DFT results

Q: What does MACE-MPA-0 (machine-learned potential) give for Sc4FeZn (space group P4/mmm)?
A: The energy of formation is -0.14 eV/atom.

Task: estimate the GAM result for Sn2GeZnO4 (space group Pm).
Answer: hole mass (harmonic mean over directions) 0.527 m_e

Task: estimate the PBEsol result for Pb8Si7C (space group R3m) (lattice parameters set to Sn8Si7C values).
Answer: computed band gap 0.00 eV

Task: estimate the r²SCAN result for ordered NiGe0.25Si0.75 (space group P4mm).
Answer: volume 11.8 Å³/atom

Task: estimate the HSE06 result for CeAu2Sn2 (space group I4/mmm) (remark: doubtful).
Answer: net moment 0.21 μB/atom

Q: What does r²SCAN give for HgPtF6 (space group R-3) (remark: doubtful)?
A: The hole mass (harmonic mean over directions) is 3.067 m_e.

Task: estimate the vdW-DF2 result for Bi2O2Se (bismuth oxyselenide) (space group I4/mmm) (shear strain of +1.5% between the [001] and [100] directions) (remark: doubtful: the gap is so narrow that the bands may be inverted).
Answer: mean electron mass 0.16 m_e
As measured, unstrained Bi2O2Se (body-centred tetragonal, I4/mmm) has an electron mass of 0.14 m_e (single crystal, in the basal plane, 10 K, ARPES).

Task: estimate the r²SCAN result for GaB2As3 (space group P63mc).
Answer: volume 16.5 Å³/atom

Q: What does MACE-MPA-0 (machine-learned potential) give for Sc2In2AlN5 (space group R3m) (R3m atomic arrangement with 12% mixed pairs)?
A: The shear modulus (Hill average) is 107.4 GPa, the Young's modulus (Hill average) is 272.1 GPa, the highest zone-centre vibration of the computed cell is 640.6 cm⁻¹, the energy relative to the R-3m order with 0% unlike pairs is 3.553 meV/atom, the Poisson's ratio (Hill average) is 0.267 and the longitudinal speed of sound in a polycrystal is 7.485 km/s.

Q: What does r²SCAN give for Rb2TeCl4Br2 (space group I4/mmm)?
A: The mean electron mass is 0.53 m_e.

Task: estimate the PBEsol result for alpha-tungstia (space group P4/ncc) (uniaxial [001] strain of +1.5%, laterally clamped).
Answer: onset of strong absorption (10 per μm) 1.917 eV, refractive index at 589 nm 3.043, refractive index at 193 nm 1.382 and extinction coefficient at 193 nm 0.974
As measured, unstrained WO3 (P21/c) has a refractive index of 2.5 (single crystal, 298 K, mean of principal indices, modified Chaulnes method).

Task: estimate the HSEsol result for VPt5Ag2 (space group I4/mmm).
Answer: computed band gap 0.00 eV

Q: What does GFN1-xTB (tight binding) give for orthorhombic dibismuth triselenide (-1.5% [010] uniaxial strain) (remark: doubtful: it relaxed to a cell whose proportions differ from the given one's by over 8%)?
A: The volume is 25.0 Å³/atom.
Measurements on unstrained Bi2Se3 (Pnma) find a volume of 28.11 Å³/atom (diffraction).

Q: What does PBEsol give for Cu3AsSe4 (space group P-43m)?
A: The energy of formation is -0.12 eV/atom.
Experiment gives Cu3AsSe4 (I-42m) a formation enthalpy of -150 kJ/mol (at 298 K, by electromotive force measurements).

Task: estimate the r²SCAN result for CsGeS3 (space group P-1).
Answer: energy of formation -0.80 eV/atom

Task: estimate the r²SCAN result for InBi (indium monobismuthide) (space group P-6m2).
Answer: density of states within about 0.2 eV of the Fermi level 0.516 states/eV per atom and mean Fermi velocity 9.931 10⁵ m/s